Computed values

Ba3MnO5 [I4/mcm] / r²SCAN+U / volume per atom: 17.3 Å3/atom
UB12 [Fm-3m] / DFT-r2SCAN / volume per atom: 8.0 Å3/atom [experimental value: volume = 8.01 Å³/atom (diffraction)]
ScIn2S4 [R-3m] / r²SCAN+rVV10 / volume per atom: 24.0 Å3/atom
Bi$_{4}$SiTe$_{7}$ [P-3m1] / r²SCAN+D4 / volume per atom: 33.7 Å3/atom